WC gives vysotskite (palladium sulfide) (ε_[100] = +2.4%, uniaxial) a computed band gap of 0.00 eV. In experiments on PdS (P42/m), the band gap is 1.6 eV (approximate, n-type).

HSE12s predicts that cubic CrSn12 (No. 204) has a computed band gap of 0.00 eV.

GGA-PBEsol predicts that C40 vanadium disilicide (No. 180) ((11-20) biaxial strain, ε∥ = +1%, ε⊥ = 0) has a computed band gap of 0.00 eV. Experiment gives unstrained VSi2 (P6222) a band gap of 0 eV (a metal, no gap).

r²SCAN gives trigonal SnGeS3 (No. 162) a computed band gap of 0.00 eV. When SnGeS3 (P21/c) is measured, the band gap is 2.23 eV.

HSE gives tetragonal Ca2IrZnC (No. 123) a computed band gap of 0.00 eV.

MS-PBEl gives Nb2Ti3Si4 (P21/c) a computed band gap of 0.00 eV.

r²SCAN gives A15 V3Au (Pm-3n) (-0.5% uniaxial strain along [001]) a computed band gap of 0.00 eV. Experimentally, unstrained V3Au (A15, Pm-3n) has a band gap of 0 eV (a metal, no gap).

HSE predicts that Mn2Ga5 (P4/mbm) (-3% biaxial strain in the (001) plane) has a computed band gap of 0.00 eV.

LDA gives monoclinic C6Br6 (No. 14) a computed band gap of 2.08 eV.

HSE predicts that rhombohedral H4MnAs3NS6 (No. 146) (biaxially strained by +0.75% in the (0001) plane) has a computed band gap of 3.01 eV. Experimentally, unstrained H4MnAs3NS6 (R3) has a band gap of 2.08 eV (optical absorption edge).

ωB97X gives monoclinic AsSe2 (No. 12) a computed band gap of 5.18 eV.

PBE0 gives monoclinic potassium pentaselenide (K2Se5) (No. 12) (at p = 1 GPa) a computed band gap of 2.14 eV.

HISS predicts that V2CrMo (P4/mmm) has a computed band gap of 0.00 eV.

r²SCAN gives orthorhombic LaZr2Ge (No. 63) a computed band gap of 0.00 eV.

GLLB-SC gives IrBiSe (P213) (+0.8% uniaxial strain along [111]) a computed band gap of 0.72 eV.

CAM-B3LYP predicts that monoclinic CdIn2SnAs3P (No. 8) (Cm chemical order, 67% hetero-pairs) has a computed band gap of 2.83 eV.

GGA-PBEsol gives monoclinic MgLaFe (No. 12) (at p = 2 GPa) a computed band gap of 0.00 eV.

HSE gives LiCoC4O4 (P-43m) a computed band gap of 5.42 eV.

LDA predicts that tetragonal carbon disulfide (CS2) (No. 136) has a computed band gap of 2.50 eV.

HSE12s gives tetragonal Sr2CaRuO6 (No. 87) (biaxially strained by -2.4% in the (001) plane) (remark: doubtful) a computed band gap of 0.98 eV.

HSE gives cubic Mo4Au3O12 (No. 204) a computed band gap of 0.00 eV.

r2SCANh predicts that triclinic Li4SnSiS6 (No. 1) has a computed band gap of 3.60 eV.

GGA-PBEsol predicts that tetragonal U2Nb (No. 139) has a computed band gap of 0.00 eV.

GGA-PBEsol predicts that WCrIr6 (P4/mmm) has a computed band gap of 0.00 eV.